Calculated properties

crystal & space group & system & observed & functional & remark & result \\
\hline
MnCo2Fe3 & P-3m1 & - & - & MEAM (force field) & - & mean atomic volume 11.7 Å³/atom \\
TiSiO4 & P-421m & (100) surface, 6.6 Å film & - & TM & - & electron affinity χ 5.36 eV \\
Ti$_6$ZnGa & P4/mmm & neutral zinc antisite on the titanium site (next to 4 Ga and 8 Ti), 32-atom cell, from the pure elements & - & MS1 & doubtful: it includes the strain energy of another functional's geometry & formation energy 0.16 eV \\
Y$_3$Cu$_2$Al (1 1 0) & P4/mmm & 9.7 Å film & - & DFT (LDA) & - & work function Φ 3.56 eV \\
RbKSr$_2$I$_6$ & R3 & - & - & PBEsol+D3(BJ) & doubtful: it relaxed to a cell whose proportions differ from the given one's by over 8% & theoretical largest gap near E$_F$ 4.052 eV; theoretical energy of the lowest unoccupied state relative to the highest occupied state 4.052 eV \\
CeNiZn & P-62m & neutral Ni-on-Ce antisite, 27-atom cell & - & hybrid DFT (HSE06) & - & DOS near E$_F$ (about ±0.4 eV) 0.810 states/eV per atom \\
MgLa$_2$Zn & P4/mmm & - & - & mBEEF & - & DOS near E$_F$ (about ±0.2 eV) 0.921 states/eV per atom; mean Fermi velocity ⟨v$_F$⟩ 3.106 10⁵ m/s \\
GaAlAsSb (0 1 0) & Pmm2 & 18.8 Å film & - & TASK & - & theoretical minimum vertical band gap 1.675 eV \\
Pt$_4$Cu$_5$Ge & P$\bar{1}$ & neutral vacant platinum site (next to 7 Cu, 2 Ge and 3 Pt), 30-atom cell, from the pure elements & - & r²SCAN+D3(BJ) & - & formation energy 1.56 eV \\
Mg$_2$SSe (1 0 0) & Pmmn & 7.5 Å film & - & TPSS & - & electron affinity χ 3.35 eV \\
Y$_4$As$_3$Sb & Cmmm & tellurium substituting for arsenic (site 1 of 2), 1 in 12 & - & DFT (LDA) & - & DOS near E$_F$ (about ±0.4 eV) 0.148 states/eV per atom \\
Hg4ZnSe2Te3 & R3m & - & - & PET-MAD-S 1.6 (machine-learned potential) & - & VRH shear modulus G 13.84 GPa; E$_{Hill}$ 37.47 GPa; C11 61.97 GPa; C12 31.97 GPa; C13 30.01 GPa; C33 77.61 GPa \\
NbSn$_3$S$_8$ & P3m1 & - & - & DFT (LDA) & - & DOS near E$_F$ (about ±0.4 eV) 0.207 states/eV per atom \\
Pt$_7$Cu$_4$ & P$\bar{1}$ & neutral vacant copper site (site 1 of 2), 33-atom cell, Cu-rich & - & DFT (PBEsol) & - & formation energy 1.37 eV \\
MnCrAlO$_4$ & Imma & - & - & DFT (r2SCAN) & - & cell parameter a 5.779 angstrom; lattice parameter b 5.957 angstrom; unit-cell parameter c 8.304 angstrom \\
MoAl (1 0 0) & P4/nmm & 8.0 Å film & - & HSEsol & - & work function Φ 4.10 eV \\
MgRh$_2$Pt & P4/mmm & copper substituting for rhodium, 1 in 16 & - & HISS & - & DOS near E$_F$ (about ±0.4 eV) 0.454 states/eV per atom \\
VSbO5 & C2/c & neutral V vacancy, 28-atom cell & - & DFT (r2SCAN) & - & total magnetization of the cell 3 μB; maximum site-projected spin moment 0.831 μB \\
Ca$_2$TiSiSe$_2$O$_{12}$ & C2 & - & - & DFT (r2SCAN) & - & theoretical energy gap 2.83 eV \\
UPt$_3$ & P6$_3$/mmc & - & ordered moment 0.03 μB (hexagonal, single crystal, for U, neutron diffraction) & DFT (LDA) & - & DOS near E$_F$ (about ±0.2 eV) 1.812 states/eV per atom; degree of spin polarisation around E$_F$ 64.78 %; maximum site-projected spin moment 0.950 μB \\
In$_3$Al$_2$PAs$_4$ (1 0 0) & Imm2 & 4.1 Å film & - & hybrid DFT (HSE06) & - & average nearest-neighbour interatomic distance 2.454 angstrom; film thickness (nucleus to nucleus) 2.921 angstrom; minimum distance between any two atoms 2.284 angstrom \\
BaCa & R$\bar{3}$m & neutral interstitial nitrogen atom, 32-atom cell & - & AM05 & - & DOS near E$_F$ (about ±0.4 eV) 1.246 states/eV per atom \\
Rb$_2$PdP$_2$ & Cmcm & - & - & DFT (PBEsol) & - & mean atomic volume 28.0 Å³/atom \\
LaRu & P6$_3$/mmc & neutral interstitial carbon atom, 32-atom cell, from the pure elements & - & DFT (LDA) & doubtful: it includes the strain energy of another functional's geometry & formation energy 0.67 eV \\
Ti5Si4 & P41212 & Zr substituting for Ti (14-fold site), 1 in 20 & - & r²SCAN+SOC & doubtful: it includes the strain energy of another functional's geometry & ΔE$_{sub}$ 0.54 eV \\
Zr$_2$CoRh$_2$Ni$_3$ & F222 & - & - & PET-OMat-S (machine-learned potential) & - & E$_{form}$ -0.49 eV per atom \\
Rb$_3$CrH$_6$ & Fm$\bar{3}$m & - & - & SevenNet-0 (machine-learned potential) & without LO-TO splitting & highest optical phonon frequency at Γ 1576 1/cm \\
CoMoAs$_2$ (10$\bar{1}$0) & P6$_3$/mmc & 14.8 Å film & - & OFR2 & doubtful: it includes the strain energy of another functional's geometry & E$_{surf}$ 1.72 J/m2 \\
La$_8$As$_4$SbP$_3$ & I4/mmm & - & - & DFT (r2SCAN) & - & mass per unit volume 5.679 g cm⁻³; average nearest-neighbour interatomic distance 3.067 angstrom; cell parameter a 8.761 angstrom; unit-cell parameter c 12.39 angstrom; mean Sb–neighbor distance (6 nearest neighbors) 3.177 angstrom; mean P–neighbor distance (6 nearest neighbors) 3.071 angstrom \\
Sc$_5$Ru$_4$Rh & P4/mmm & niobium substituting for scandium (site 2 of 3), 1 in 20 & - & DFT (PBEsol) & - & ΔE$_{sub}$ -0.49 eV \\
NbAu$_2$Ag & R3m & - & - & DFT (PBEsol) & without LO-TO splitting & highest optical phonon frequency at Γ 205 1/cm \\
Hf$_4$NbC$_2$N$_3$ & Cm & - & - & DFT (PBEsol) & without LO-TO splitting & highest optical phonon frequency at Γ 634 1/cm \\